Q: What does PBEsol give for Ir3Nb in Pm-3m?
A: The elastic modulus C44 is 270.1 GPa, the ν (Hill average) is 0.238, the longitudinal acoustic velocity (polycrystalline average) is 5.825 km s⁻¹, the transverse sound velocity vt of the polycrystalline aggregate is 3.417 km s⁻¹ and the Debye temperature ΘD from the average sound velocity is 461.1 K.

Q: What does PET-OMAD-S (machine-learned potential) give for Al3As2P in I-4m2?
A: The elastic modulus C44 is 49.10 GPa, the ν (Hill average) is 0.279, the empirical-model Hv is 5.656 GPa, the longitudinal acoustic velocity (polycrystalline average) is 6.093 km s⁻¹, the transverse sound velocity vt of the polycrystalline aggregate is 3.376 km s⁻¹ and the Debye temperature ΘD from the average sound velocity is 399.3 K.

As measured, WB (I41/amd) has a Debye temperature of 391 K (calorimetric, low-temperature specific heat).
Q: What does PET-OMAD-S (machine-learned potential) give for α-tungsten monoboride in I4_1/amd?
A: The elastic modulus C44 is 200.5 GPa, the ν (Hill average) is 0.258, the longitudinal acoustic velocity (polycrystalline average) is 5.932 km s⁻¹, the transverse sound velocity vt of the polycrystalline aggregate is 3.386 km s⁻¹ and the Debye temperature ΘD from the average sound velocity is 515.1 K.

In the lab, YCu (Pm-3m) shows a C44 of 32.3 GPa (300 K, experiment quoted from Morris et al. 2004) and a Poisson's ratio of 0.3 (from measured elastic constants). In the lab, YCu (Pnma) shows a Debye temperature of 260 K (calorimetric, calorimetry 2-80 K).
Task: estimate the PBEsol result for YCu in Pm-3m.
Answer: elastic modulus C44 40.27 GPa, ν (Hill average) 0.289, longitudinal acoustic velocity (polycrystalline average) 4.505 km s⁻¹, transverse sound velocity vt of the polycrystalline aggregate 2.453 km s⁻¹ and Debye temperature ΘD from the average sound velocity 299.7 K

Task: estimate the PET-OMAD-S (machine-learned potential) result for CdHgS2 in R3m.
Answer: elastic modulus C44 13.74 GPa, ν (Hill average) 0.378, longitudinal acoustic velocity (polycrystalline average) 3.582 km s⁻¹, transverse sound velocity vt of the polycrystalline aggregate 1.585 km s⁻¹ and Debye temperature ΘD from the average sound velocity 182.1 K

Q: What does PET-OMAD-S (machine-learned potential) give for scheelite-type BaWO4 in I41/a?
A: The elastic modulus C44 is 26.06 GPa, the Γ-point frequency of the computational cell's topmost phonon branch is 909.7 cm-1, the ν (Hill average) is 0.321, the longitudinal acoustic velocity (polycrystalline average) is 3.793 km s⁻¹, the transverse sound velocity vt of the polycrystalline aggregate is 1.947 km s⁻¹ and the Debye temperature ΘD from the average sound velocity is 254.8 K.

Experimentally, AuGa2 (Fm-3m) has a Debye temperature of 196 K (fluorite).
Task: estimate the PBEsol result for AuGa2 in Fm-3m.
Answer: elastic modulus C44 24.61 GPa, ν (Hill average) 0.404, longitudinal acoustic velocity (polycrystalline average) 3.342 km s⁻¹, transverse sound velocity vt of the polycrystalline aggregate 1.341 km s⁻¹ and Debye temperature ΘD from the average sound velocity 170.2 K

Q: What does PET-OMat-S (machine-learned potential) give for CNTaTi in P3m1?
A: The elastic modulus C44 is 59.39 GPa, the ν (Hill average) is 0.320, the longitudinal acoustic velocity (polycrystalline average) is 6.381 km s⁻¹, the transverse sound velocity vt of the polycrystalline aggregate is 3.286 km s⁻¹ and the Debye temperature ΘD from the average sound velocity is 500.2 K.

In experiments on RuAl (Pm-3m), the Poisson's ratio is 0.28 (polycrystal, experimental column of Table 8).
Task: estimate the RPBE result for CsCl-type ruthenium monoaluminide.
Answer: elastic modulus C44 123.7 GPa, ν (Hill average) 0.270, longitudinal acoustic velocity (polycrystalline average) 6.573 km s⁻¹, transverse sound velocity vt of the polycrystalline aggregate 3.690 km s⁻¹ and Debye temperature ΘD from the average sound velocity 509.8 K

Task: estimate the PET-OMAD-S (machine-learned potential) result for LuRbTe2 in R-3m.
Answer: elastic modulus C44 20.40 GPa, ν (Hill average) 0.274, longitudinal acoustic velocity (polycrystalline average) 2.827 km s⁻¹, transverse sound velocity vt of the polycrystalline aggregate 1.577 km s⁻¹ and Debye temperature ΘD from the average sound velocity 159.5 K

Task: estimate the PET-OMat-S (machine-learned potential) result for WSiC2 in P63mc.
Answer: elastic modulus C44 69.71 GPa, ν (Hill average) 0.320, longitudinal acoustic velocity (polycrystalline average) 6.316 km s⁻¹, transverse sound velocity vt of the polycrystalline aggregate 3.248 km s⁻¹ and Debye temperature ΘD from the average sound velocity 476.8 K

Task: estimate the EAM (force field) result for Mo2W in I4/mmm.
Answer: elastic modulus C44 125.9 GPa, ν (Hill average) 0.307, longitudinal acoustic velocity (polycrystalline average) 6.019 km s⁻¹, transverse sound velocity vt of the polycrystalline aggregate 3.177 km s⁻¹ and Debye temperature ΘD from the average sound velocity 421.4 K